Calculated properties

Within r²SCAN+rVV10, U2AsSe (space group C2/c) is found to have a formation energy per atom of -1.30 eV per atom.

Within r²SCAN+rVV10, K2PtCl6-type cesium hexachlorotechnetate is found to have a formation energy per atom of -1.79 eV per atom.

AlAgSiO4 (space group I-4) was studied in PBE, where its ρ_calc equals 3.88 g/cm^3, its energy relative to competing phases equals 36 meV atom⁻¹ and its cohesive energy E_c equals 5.55 eV per atom.

Within r2SCAN, Mo2Ta3Zr6C9 (space group R-3m) (no spin) is found to have a formation energy per atom of -0.77 eV per atom.

Within r²SCAN+rVV10, CoAsS3 (space group Pnma) (remark: the crystal is unstable) is found to have an energy released on O2 uptake of 4.78 eV per molecule.

Within r2SCAN, Re5VB3 (space group Fmm2) is found to have a ρ_calc of 16.57 g/cm^3, an energy relative to competing phases of 40 meV atom⁻¹, a cohesive energy E_c of 7.13 eV per atom and a DOS at the Fermi level of 0.46 per eV per atom.

V5B2Sb (space group I4/mcm) was studied in r2SCAN, where its ρ_calc equals 6.72 g/cm^3, its energy relative to competing phases equals 90 meV atom⁻¹, its cohesive energy E_c equals 5.29 eV per atom and its DOS at the Fermi level equals 0.48 per eV per atom.

Fe3NiO5F (space group C2) was studied in r²SCAN+U, where its ρ_calc equals 5.26 g/cm^3 and its energy relative to competing phases equals 29 meV atom⁻¹.

ReVSc (space group Imma) (no spin) was studied in r2SCAN, where its shear modulus of elasticity equals 49 GPa and its E equals 134 GPa.

NaFeO2 (space group Fd-3m) (transition: Néel) was studied in r²SCAN+U fit to orders, where its Curie-Weiss temperature from energy mapping equals 7 K.

Within r2SCAN, La(BrO)(CO3) (space group Amm2) is found to have a formation energy per atom of -1.94 eV per atom.

Within r2SCAN, Pd2LaGe2 (space group I4/mmm) is found to have a cell volume per atom of 19.5 Å^3/atom.

Within HSE06+D3, CO2BrCl (space group P21) is found to have a computed energy band gap of 4.02 eV.

Within LAK, MgSr2P2 (space group Cmc21) is found to have a net spin moment of 0.00 μB/atom.

Within r2SCAN, V2LiO5 (space group Pm) is found to have a formation energy per atom of -2.54 eV per atom.

double perovskite ReBa2LiO6 was studied in HSE06, where its computed energy band gap equals 3.25 eV.

Ir2LaSi2 (space group P4/nmm) was studied in PBE, where its cell volume per atom equals 17.8 Å^3/atom. In the lab, Ir2LaSi2 (I4/mmm) shows a volume of 17.18 Å³/atom (diffraction).

Os3FeSc2 (space group P63/mmc) was studied in r2SCAN, where its max. atomic moment equals 2.69 μ_B, its magnetization equals 0.26 T, its magnitude of the spin polarisation P at the Fermi energy equals 33 % and its min(E_non-FM) − E_FM equals 21 meV per magnetic atom.

LiF (lithium fluoride) (space group Immm) was studied in r²SCAN+rVV10, where its formation energy per atom equals -3.14 eV per atom. Experimentally, LiF (Fm-3m) has a formation enthalpy of -616.9 kJ/mol (298 K, NIST-JANAF thermochemical tables).

AlCsS2 (space group C2/c) was studied in PBE, where its cell volume per atom equals 32.6 Å^3/atom.

MoRuCoO6 (space group P42nm) was studied in r²SCAN+rVV10, where its net spin moment equals 0.11 μB/atom.

Within r²SCAN+rVV10, Sn2KCsO3 (space group R32) is found to have a computed E_g (direct) of 1.41 eV.

BeB2O4 (space group I-4) (no spin) was studied in r2SCAN, where its cell volume per atom equals 6.9 Å^3/atom.

Within PBEsol+DMFT at 600 K with J = 0.3 eV, VCoPb2O5 (space group Pnma) (j: 0.3, double counting: following, kelvin: 600) is found to have a smaller of the magnetic-ion shares of the valence and conduction band edge states in DMFT, taken as 0 when no gap exists or a wide band sets it of 0.0 %.

Mn5CuGe2O12 (space group P1) was studied in r2SCAN, where its formation energy per atom equals -1.83 eV per atom.

CoRbO2 (space group Ama2) (transition: Néel) was studied in r²SCAN+U fit to orders, mean field, where its mean-field T_N from exchange constants fitted to magnetic orderings equals 1177 K.

OsLaBN (space group P4/nmm) was studied in PBE, where its ρ_calc equals 10.31 g/cm^3, its energy relative to competing phases equals 31 meV atom⁻¹, its cohesive energy E_c equals 6.88 eV per atom and its DOS at the Fermi level equals 0.38 per eV per atom.

ThFe2Zn2 (space group I4/mmm) was studied in r2SCAN, where its ρ_calc equals 9.02 g/cm^3, its cohesive energy E_c equals 3.62 eV per atom and its DOS at the Fermi level equals 0.588 per eV per atom.

Within r2SCAN, Cu3La3As4 (space group C2/m) is found to have a formation energy per atom of -1.09 eV per atom.

Within HSE06, AcGeO2N (space group P21) is found to have a net spin moment of 0.00 μB/atom.

Bi3Cd2Na3 (space group Cmcm) was studied in LDA, where its ρ_calc equals 6.73 g/cm^3 and its DOS at the Fermi level equals 0.128 per eV per atom.

MnC2O5 (space group Fd-3m) was studied in r²SCAN+U+rVV10, where its ρ_calc equals 3.92 g/cm^3 and its energy relative to competing phases equals 224 meV atom⁻¹.